{"formula": "Ti2Pt2NiCuAl2", "sg": "P-4m2, tetragonal", "case": "-3% strain along [001], no Poisson relaxation", "xc": "PBEsol", "density of states N(E) averaged over approximately EF ± 0.2 eV [states/eV per atom]": 0.625, "E_strained − E_unstrained [meV/atom]": 8.214, "applied uniaxial stress (σ > 0 for tension) [GPa]": -6.497}
{"formula": "fluorite-type AuIn2", "case": "under uniaxial strain of +1.6% in the [111] direction", "xc": "PBEsol+SOC", "remark": "doubtful", "E_strained − E_unstrained [meV/atom]": 0.763}
{"formula": "HfCuIn", "sg": "P63mc", "xc": "r2SCAN+SOC", "cell volume per atom [Å^3/atom]": 19}
{"formula": "Ba4AuZn", "sg": "P4/mmm, tetragonal", "xc": "HSE06", "remark": "without LO-TO splitting", "ω_max(Γ) [cm⁻¹]": 103}
{"formula": "Au3In", "sg": "Pmmn, orthorhombic", "case": "-3% strain along [001], no Poisson relaxation", "xc": "PBEsol", "density of states N(E) averaged over approximately EF ± 0.2 eV [states/eV per atom]": 0.317, "applied uniaxial stress (σ > 0 for tension) [GPa]": -5.761}
{"formula": "wurtzite SiC", "case": "under uniaxial strain of -1.6% in the [1-100] direction", "xc": "PBEsol", "cell volume per atom [Å^3/atom]": 10, "experimental value": "unstrained SiC (P63mc): volume 10.34 Å³/atom (diffraction)"}
{"formula": "RuPdNi2", "sg": "P4/mmm, tetragonal", "case": "in the MnPdNi2 lattice", "xc": "PET-OMat-S (machine-learned potential)", "min. optical phonon freq. at Γ (imag. as negative) [cm⁻¹]": 132.0}
{"formula": "CuZn2GaTe4", "sg": "I-42m", "case": "-1.6% biaxial strain in the (100) plane", "xc": "HSE06", "c [Å]": 11.96, "calculated density [g/cm^3]": 5.761, "mean NN distance [Å]": 2.610, "shortest bond length from Ga to its first coordination sphere [Å]": 2.630, "maximum first-shell Ga–neighbour separation r_max [Å]": 2.630, "out-of-plane strain ε⊥ for the (100) orientation [%]": 1.689}
{"formula": "In2MnCdF6", "sg": "Fm-3m, cubic", "case": "in the In2MnZnF6 lattice", "xc": "rev-vdW-DF2", "magnetic moment [μB/atom]": 0.5}
{"formula": "Cu5Si", "sg": "P-62m", "xc": "mBEEF", "density of states N(E) averaged over approximately EF ± 0.2 eV [states/eV per atom]": 0.299}
{"formula": "Na2SrSnTe4", "sg": "I-42m", "xc": "HSE12s", "calculated direct band gap [eV]": 1.163}
{"formula": "Cd2YBiO6", "sg": "R3, rhombohedral", "xc": "PBEsol", "cell volume per atom [Å^3/atom]": 14}
{"formula": "GeSbTe3", "sg": "R3m, rhombohedral", "case": "under uniaxial strain of -2.4% in the [1-100] direction", "xc": "vdW-DF3-opt1", "density of states N(E) averaged over approximately EF ± 0.2 eV [states/eV per atom]": 0.546, "E_strained − E_unstrained [meV/atom]": 1.494, "applied uniaxial stress (σ > 0 for tension) [GPa]": -0.534}
{"formula": "ordered TiSi0.5Ge1.5", "sg": "P3m1, trigonal", "xc": "PET-MAD-S 1.6 (machine-learned potential)", "remark": "doubtful: it relaxed to a cell whose proportions differ from the given one's by over 8%; without LO-TO splitting", "ω_max(Γ) [cm⁻¹]": 354}
{"formula": "SrMgIn2", "sg": "Fm-3m, cubic", "xc": "SevenNet-0 (machine-learned potential)", "remark": "without LO-TO splitting", "ω_max(Γ) [cm⁻¹]": 126}
{"formula": "PbAg2SiS3Se", "sg": "P1", "xc": "PBEsol", "formation enthalpy [eV atom⁻¹]": -0.4}